intermetallic FeCu₁₂In₃ (space group P4/mmm, #123) by PBEsol+DMFT => largest long-lived d-shell local moment in the paramagnetic state 2.460 Bohr magnetons, highest instantaneous on-site magnetic moment of the d electrons 2.660 Bohr magnetons
platinum tungsten telluride PtWTe₄ (space group R-3m, #166) by r²SCAN+rVV10 => electronic DOS in a window of about ±0.2 eV centered on the Fermi energy 0.342 states/eV per atom
lithium manganese oxide LiMn₃O₆ (space group C2/m, #12) by DFT-PBEsol (remark: doubtful: two programs disagree under PBEsol) => highest spin magnetic moment among all atomic sites 3.582 Bohr magnetons
uranium rhenium boride UReB₃ (space group P6₃/mmc, #194), under biaxial strain of +1.2% in the (0001) plane by r²SCAN+SOC => average volume per atom 12 Å³/atom; vs experimental value: unstrained UReB3 (P63/mmc): volume 11.40 Å³/atom (diffraction)